We ran vdW-DF2 on a sheet of CdS and found that its ionization potential is 5.55 eV.
We ran DFT-r2SCAN on rock-salt titanium nitride and found that its density of states N(E) averaged over approximately EF ± 0.2 eV is 0.397 states/eV per atom and its average band velocity magnitude at EF is 7.446 10⁵ m/s.
When a 2D slab of SnHfS2Se2 (+1.5% uniaxial strain along a shortest lattice vector) is calculated with HSEsol, the calculated direct band gap is 1.008 eV.
We ran DFT-PBEsol on silver palladium lead oxide (Ag2PdPbO4) (I-4m2) and found that its unit cell dimension a is 4.531 angstrom, its c is 10.44 angstrom, its density is 9.191 g cm⁻³, its avg. NN distance rNN is 2.186 angstrom, its shortest Pd–X distance (X in the first shell) is 1.995 angstrom and its longest Pd bond length in the first coordination shell is 1.995 angstrom.
We ran DFT-PBEsol on rubidium palladium fluoride (Rb2PdF6) (Fm-3m) (-2% biaxial strain in the (001) plane) and found that its strain energy Es is 1.590 meV atom⁻¹ and its average in-plane stress (σxx + σyy)/2 (tensile > 0) is -0.689 GPa.
When SrPbSn (P63/mmc) is calculated with MACE-MPA-0 (machine-learned potential) (remark: without LO-TO splitting), the ω_max(Γ) is 124 cm⁻¹.
When lanthanum mercury lead silicide (La2HgPbSi2) (Imm2) is calculated with rSCAN (remark: doubtful: it includes the strain energy of another functional's geometry), the ΔEf is -0.47 eV atom⁻¹.
When CsCl-type cobalt monosilicide is calculated with MACE-MPA-0 (machine-learned potential), the ΔEf is -0.44 eV atom⁻¹. When CoSi (FeSi type, P213) is measured, the formation enthalpy is -24 kcal/mol.
We ran RPBE on MoCo intermetallic (R-3m) (remark: not the ground state) and found that its volume is 13.6 Å3/atom.
When Co3Li3OF7 (Cm) is calculated with PBE+U, the unit cell dimension a is 10.36 angstrom, the lattice constant b is 6.105 angstrom, the c is 6.011 angstrom and the ∠(a, c) of the conventional cell is 124.6 °.
When Ba3SrO4 (Pm-3m) (+0.75% shear strain between [110] and [001]) is calculated with RPBE, the strain energy Es is 0.157 meV atom⁻¹ and the stress in shear is 0.309 GPa.
When scandium magnesium cadmium carbide (Sc6MgCdC2) (Fm-3m) (-1.5% biaxial strain in the (001) plane) is calculated with MACE-MPA-0 (machine-learned potential), the volume is 18.7 Å3/atom.
When tantalum niobium nitride (TaNbN2) (P-6m2) (+3% uniaxial strain along [11-20]) is calculated with TPSS, the density of states N(E) averaged over approximately EF ± 0.2 eV is 0.065 states/eV per atom.
We ran DFT-r2SCAN on PtCo2Si6 (Immm) (remark: doubtful: it includes the strain energy of another functional's geometry) and found that its ΔEf is -0.44 eV atom⁻¹.
We ran Tersoff (force field) on SiGe (P-6m2) (-1.6% biaxial strain in the (0001) plane) and found that its strain energy Es is 7.011 meV atom⁻¹ and its average in-plane stress (σxx + σyy)/2 (tensile > 0) is -3.364 GPa.
We ran PET-OMAD-S (machine-learned potential) on sodium lithium carbide (NaLiC2) (Imm2) (+2% biaxial strain in the (010) plane) and found that its strain energy Es is 1.725 meV atom⁻¹ and its average in-plane stress (σxx + σyy)/2 (tensile > 0) is 0.912 GPa.
We ran DFT-PBEsol on Ni2Cu3Al3 intermetallic (P4mm) (at 15 GPa) and found that its volume is 11.3 Å3/atom.
We ran PBE+D3(BJ) on V2SeTe3 (P3m1) and found that its density is 6.862 g cm⁻³, its avg. NN distance rNN is 2.617 angstrom, its unit cell dimension a is 3.477 angstrom, its c is 13.03 angstrom and its mean V-site bond distance (CN = 6) is 2.635 angstrom.
We ran DFT-PBE on δ-SnAu (P6_3/mmc) and found that its unit cell dimension a is 4.408 angstrom, its c is 5.655 angstrom, its density is 11.02 g cm⁻³ and its avg. NN distance rNN is 2.869 angstrom. In the lab, it shows a = 4.31, c = 5.5 Å (NiAs type, composition may deviate from nominal) and a density of 11.6 g/cm³ (NiAs type).
When titanium germanide (TiGe) (P6_3/mmc) (started as P63/mmc) is calculated with DFT-PBEsol, the ΔEf is -0.16 eV atom⁻¹.
We ran DFT-PBE on niobium tungsten vanadium oxide (Nb2WVO8) (C2/m) (+0.8% biaxial strain in the (100) plane) (remark: not the ground state) and found that its magnetization M is 0.19 Bohr magnetons per atom.
We ran GFN1-xTB (tight binding) on GeSi4C4Sn (Imm2) and found that its incompressibility is 167 GPa.
When wurtzite AlSb (P63mc) (-1.5% uniaxial strain along [0001]) is calculated with PET-OMat-S (machine-learned potential), the volume is 30.0 Å3/atom. Measurements on unstrained AlSb (F-43m) find a volume of 28.86 Å³/atom (diffraction).
When Al5PAs4 (R3m) is calculated with MACE-MPA-0 (machine-learned potential), the ΔEf is -0.51 eV atom⁻¹.
We ran GFN1-xTB (tight binding) on PbSi6C7 (R3m) and found that its volume is 12.0 Å3/atom.
When CuZn5O6 (P3m1) is calculated with vdW-DF-C09, the calculated band gap is 0.00 eV.
When scandium gallium aluminum nitride (ScGaAlN3) (Imm2) is calculated with DFT (LDA), the ΔEf is -1.40 eV atom⁻¹.
When WSeTe (P6_3mc) (-1% uniaxial strain along [11-20]) is calculated with PBE+D3(BJ) (remark: doubtful), the conduction-band effective mass is 0.42 m0.
When Bi4P3Cl3 (C2/m) is calculated with DFT (LDA), the density of states N(E) averaged over approximately EF ± 0.2 eV is 0.300 states/eV per atom.
We ran SCAN on AgInCuSn intermetallic (Pm) (at 1 GPa) and found that its density of states N(E) averaged over approximately EF ± 0.2 eV is 0.333 states/eV per atom.
When scandium gallium indium nitride (Sc2GaIn3N6) (Cm) (-3% biaxial strain in the (100) plane) is calculated with DFT-PBEsol, the strain energy Es is 24.00 meV atom⁻¹ and the average in-plane stress (σxx + σyy)/2 (tensile > 0) is -10.73 GPa.
We ran SevenNet-l3i5 (machine-learned potential) on B2 TiRu (Pm-3m) (+1.6% biaxial strain in the (110) plane, other dimensions held) and found that its strain energy Es is 11.83 meV atom⁻¹ and its average in-plane stress (σxx + σyy)/2 (tensile > 0) is 7.785 GPa.